Task: estimate the r2SCAN+U+rVV10 result for the (20-21) surface of AgAlO2 in P63/mmc (remark: may be polar).
Answer: surface energy 1.51 J/m2

Q: What does r2SCAN+rVV10 give for PaZr2 in #63?
A: The shear modulus is 40 GPa and the Young's modulus is 106 GPa.

Q: What does DFT-r2SCAN give for Sc2FeRh5B2 in #127?
A: The shear modulus is 103 GPa and the Young's modulus is 266 GPa.

Task: estimate the DFT-r2SCAN result for the (110) surface of Ir2Ga5 in C2/c.
Answer: work function 4.51 eV

Q: What does r2SCAN+D4 give for SbTeI in #156?
A: The shear modulus is 11.9 GPa and the Young's modulus is 29.8 GPa.

In experiments on Zn3WN4 (Pmn21), the band gap is 4.0 eV (powder, diffuse reflectance).
Q: What does DFT-HSE06 give for cation-ordered wurtzite Zn3WN4?
A: The calculated least direct gap is 4.08 eV and the calculated band gap with spin-orbit coupling is 3.85 eV.

Q: What does DFT-r2SCAN give for the (110) face of Pb2LuTaO6 in #87 (remark: from the mean of two faces 0.5 eV apart; about 0.7 eV more on a face of like energy; the crystal distorts in a learned potential)?
A: The semilocal electron affinity is 2.40 eV and the semilocal ionisation energy is 4.96 eV.

Task: estimate the DFT-r2SCAN result for Bi4Ti3O12 in Cc.
Answer: bulk modulus 83 GPa

Q: What does derived from HSE06, and from the study of self-trapping (r2SCAN, with the carrier's self-interaction removed), with any spin-orbit correction give for wolframite InNbO4?
A: The calculated band gap, with any spin-orbit shift, less the depth of the self-trapped hole's level is 3.14 eV.

Q: What does r2SCAN+rVV10 give for NaSn3Se4 in #139?
A: The shear modulus is 25 GPa and the Young's modulus is 65 GPa.

Q: What does DFT-HSE06 give for In6WO12 in #148?
A: The calculated least direct gap is 3.72 eV and the calculated band gap with spin-orbit coupling is 3.70 eV.

Q: What does DFT-r2SCAN give for the (001) surface of SrNb6O16 in Amm2 (remark: may be polar)?
A: The surface energy is 1.12 J/m2.

Q: What does the study of adsorption in HSE06+D4 (starting from r2SCAN's structures) give for the (31-2) face of Mg4ZnO5 in #12?
A: The adsorption energy of H by HSE06+D4 is 1.467 eV.

Q: What does DFT-r2SCAN give for the (10-12) face of V2SiC in #194?
A: The work function is 3.79 eV.

Task: estimate the DFT-r2SCAN result for the (11-26) surface of SrY2O in R-3m.
Answer: surface energy 0.49 J/m2

Task: estimate the DFT-r2SCAN result for La2GaN3 in #15.
Answer: bulk modulus 132 GPa

As measured, Cu2GaAlTe4 (alloy, I-42d) has a band gap of 1.65 eV (film, optical absorption).
Q: What does DFT-HSE06 give for Cu2GaAlTe4 in #82?
A: The calculated least direct gap is 1.71 eV.

Task: estimate the rev-vdW-DF2 result for PdTe4 in #12.
Answer: density 6.75 g/cm³, energy above competing phases 139 meV/atom and states at Fermi level 0.62 per eV per atom

Q: What does DFT-r2SCAN give for Ni15Cu4Ga in #123?
A: The shear modulus is 86 GPa and the Young's modulus is 227 GPa.

Task: estimate the r2SCAN+rVV10 result for the (10-11) face of Sc2BiTe in #187.
Answer: surface energy 1.04 J/m2

Q: What does a hydrogen-like model (on r2SCAN+rVV10's band mass) give for Ca substituting for Er (Ca(Er)) in TlErTe2 in #166 (remark: a hydrogen-like estimate; 4f levels left out)?
A: The defect's deepest level, from the nearer band edge is 0.01 eV and the defect's acceptor level, above the valence-band top is 0.01 eV.

Task: estimate the r2SCAN+rVV10 result for the (010) face of CsLaZnTe3 in #63.
Answer: ionization potential 3.35 eV

Q: What does r2SCAN+rVV10 give for the (100) surface of CdGaON in Pca21?
A: The semilocal ionisation energy is 5.75 eV and the semilocal electron affinity is 4.89 eV.

Task: estimate the DFT-HSE06 result for AgPN2 in #122.
Answer: calculated band gap 3.40 eV